Calculated properties

## Sn4S5Se3 in Cm, -2.4% uniaxial strain along [010]
DFT (PBEsol) results
E_strain: 3.402 meV atom⁻¹
uniaxial stress σ (positive in tension): -1.828 GPa

## Ti2NbPt in Fm-3m
DFT (PBEsol) results
formation enthalpy: -0.57 eV/atom

## rock-salt SnTe
DFT (PBEsol) results
mean atomic volume: 30.9 Å³ per atom
measured: volume 31.55 Å³/atom (diffraction)

## K2SnGeCl6 in Pm, +1.5% biaxial strain in the (100) plane
DFT (LDA) results
remark: doubtful
hole conductivity effective mass (directional harmonic mean): 0.950 m₀